First-principles data

Within DFT (PBEsol), InGa2P2As [Imm2] (+2.4% uniaxial strain along [100]) is found to have a volume per atom of 22.9 Å3/atom. ordered W0.5Mo0.5STe [P3m1, no. 156] ((0001) in-plane biaxial strain of -0.75%) was studied in SevenNet-0+D3(BJ) (machine-learned potential), where its energy difference ΔE with respect to the unstrained lattice equals 1.353 meV/atom and its half-trace of the in-plane stress tensor (compression negative) equals -1.477 GPa. Within DFT-LDA, Se [R-3, no. 148] is found to have a volume per atom of 23.6 Å3/atom. When it is measured, the volume is 27.51 Å³/atom (diffraction). An ultrathin sheet of WSeTe (in-plane strain: +2%, biaxial) was studied in rev-vdW-DF2 (remark: without LO-TO splitting), where its ω_max(Γ) equals 267 1/cm. NaCd [Pmmn, no. 59] (uniaxial [100] strain of +2.4%) was studied in r2SCAN meta-GGA, where its N(E) within ~0.2 eV of EF equals 0.380 states/eV per atom. Within r2SCAN+D3(BJ), RbBe2BO3F2 [R32, no. 155] (remark: doubtful) is found to have a mh* (harmonic average over directions) of 2.543 m_e. Within SevenNet-0 (machine-learned potential), Ti5Ge3 [P6_3/mcm, no. 193] (uniaxial [0001] strain of +1.5%) is found to have a volume per atom of 16.4 Å3/atom. Measurements on unstrained Ti5Ge3 (P63/mcm) find a volume of 16.06 Å³/atom (diffraction). CuCd [Pm-3m, no. 221] ((001) in-plane biaxial strain of +1%) was studied in DFT (PBEsol) (remark: without LO-TO splitting), where its ω_max(Γ) equals 168 1/cm. Within HSE06@PBE, K2Na3Ag3Se4 [Cm, no. 8] ((001) in-plane biaxial strain of +2%) is found to have a calculated Eg of 1.77 eV. Within rev-vdW-DF2, Zn3SeTe2 [P3m1] is found to have a calculated smallest valence-to-conduction band gap at the same k-point of 0.419 eV. Within DFT-LDA, InGaN2 [P-4m2] is found to have an average electron effective mass of 0.07 m_e. Na6MnTe4 [P6_3mc, no. 186] (AFM, alternating (0001) planes) was studied in RPBE, where its calculated Eg equals 1.91 eV. ordered Cd0.375Mg0.625 [Pmm2, no. 25] was studied in PBE+D3(BJ), where its N(E) within ~0.2 eV of EF equals 0.321 states/eV per atom. Mg3Be3Zn2S8 [C2/m, no. 12] was studied in r2SCAN meta-GGA, where its average of the 6 shortest interatomic distances from the Be site equals 2.548 Å. Within r2SCAN meta-GGA, ordered YRe2Si0.5Ge0.5C [Amm2, no. 38] ((001) in-plane biaxial strain of -2.4%) is found to have a distance from C to its farthest first-shell neighbor of 1.945 Å and an ε⊥ (normal to the (001) plane) of 2.296 %. Within rVV10, YAl3N4 [P-43m, no. 215] is found to have a mh* (harmonic average over directions) of 1.562 m_e. YNbO4 [I-4m2] (+1% uniaxial strain along [110]) was studied in DFT (PBEsol) (remark: doubtful), where its mh* (harmonic average over directions) equals 2.748 m_e. MgGe2O5 [P-1] was studied in DFT (PBEsol), where its ΔHf equals -2.05 eV atom⁻¹. SnGe [F-43m] (at 1 GPa) was studied in DFT-LDA, where its volume per atom equals 26.8 Å3/atom. Within DFT-LDA, rutile TiO2 (at 3 GPa) is found to have a mh* (harmonic average over directions) of 2.523 m_e. Measurements on TiO2 (anatase, I41/amd) at ambient pressure find a hole mass of 0.8 m_e. Within revTPSS, an ultrathin sheet of BiSbSeTe2 is found to have a calculated Eg of 0.76 eV. RuCoPtIr [P4mm, no. 99] (lattice parameters set to RuCoPtNi values) was studied in DFT (PBE), where its N(E) within ~0.2 eV of EF equals 1.081 states/eV per atom, its ⟨vF⟩ equals 3.903 10⁵ m/s, its degree of spin polarisation around EF equals -17.86 % and its maximum local spin moment equals 1.092 Bohr magnetons. Within DFT-LDA, ordered Ge0.625Si0.375 [P3m1, no. 156] ((0001) in-plane biaxial strain of +1%) is found to have an energy difference ΔE with respect to the unstrained lattice of 2.582 meV/atom and a half-trace of the in-plane stress tensor (compression negative) of 1.947 GPa. Within PET-MAD-S 1.6 (machine-learned potential), Cr2Tl [I4/mmm, no. 139] ((001) in-plane biaxial strain of -3%) is found to have an energy difference ΔE with respect to the unstrained lattice of 15.67 meV/atom and a half-trace of the in-plane stress tensor (compression negative) of -5.552 GPa. Within DFT (PBEsol), CaMgAsCl [Pmm2] is found to have a ΔHf of -1.27 eV atom⁻¹. AlBN2 [P3m1] (+1.2% uniaxial strain along [0001]) was studied in DFT (PBEsol), where its lowest q = 0 optical phonon frequency ν_opt (minus sign if imaginary) equals 301.4 1/cm, its average ε∞ equals 4.981, its directionally averaged long-wavelength refractive index equals 2.232 and its birefringence Δn (ne − no) equals 0.027. Cu2CdSiSe4 [I-4, no. 82] was studied in PET-OMAD-S (machine-learned potential), where its lowest q = 0 optical phonon frequency ν_opt (minus sign if imaginary) equals 51.48 1/cm. Within r2SCAN meta-GGA, TiNbAlC [P-6m2, no. 187] (remark: doubtful: it includes the strain energy of another functional's geometry) is found to have a ΔHf of -0.75 eV atom⁻¹. NaLaSn2O6 [P4/mmm] was studied in DFT (PBEsol), where its average electron effective mass equals 0.22 m_e. Within PET-OMat-S (machine-learned potential), HfO2 [P42/nmc] (-1% biaxial strain in the (001) plane) is found to have a lowest q = 0 optical phonon frequency ν_opt (minus sign if imaginary) of 74.46 1/cm. Within mBJ, VAl3O6 [R3, no. 146] ((0001) in-plane biaxial strain of +2%) is found to have a maximum local spin moment of 1.795 Bohr magnetons. Within DFT (PBEsol), Al5Co2MnPtAu [Pm, no. 6] is found to have a magnetic moment of 0.13 Bohr magnetons per atom.